Simulation summary

r²SCAN gives cobalt hydride (Co9H) (P-3m1) a mean atomic volume of 10 Å³/atom.

r²SCAN+D4 gives SiNH2Cl6 (P1) a mean atomic volume of 23 Å³/atom.

r²SCAN gives silver barium yttrium telluride (AgBaYTe3) (Cmcm) a mean atomic volume of 33 Å³/atom. As measured, it has a volume of 31.42 Å³/atom (diffraction).

r²SCAN gives scandium beryllium germanide (Sc4Be3Ge4) (R3m) a mean atomic volume of 16 Å³/atom.

GGA-PBE predicts that rubidium copper vanadium sulfide (RbCu2VS4) (Ama2) has a mean atomic volume of 24 Å³/atom. As measured, it has a volume of 22.71 Å³/atom (293 K, diffraction).

r²SCAN predicts that Y2FeRh3 (P63/mmc) has a mean atomic volume of 18 Å³/atom.

GGA-PBE gives potassium sodium copper germanide (KNa2CuGe4) (Pmmn) a mean atomic volume of 25 Å³/atom.

r²SCAN predicts that gallium hafnium telluride (Ga2HfTe4) (P6_3/mmc) has a mean atomic volume of 32 Å³/atom.

r²SCAN+rVV10 gives Fe2GeSe4 (Pma2) a mean atomic volume of 23 Å³/atom.

r²SCAN gives zirconium iridium germanide (ZrIrGe) (Pnma) a mean atomic volume of 17 Å³/atom.

r²SCAN+U predicts that Rb3NiO2(O2)2 (C2/c) has a mean atomic volume of 20 Å³/atom.

r²SCAN+rVV10 gives CdAl2SiAs4 (I-42m) a mean atomic volume of 23 Å³/atom.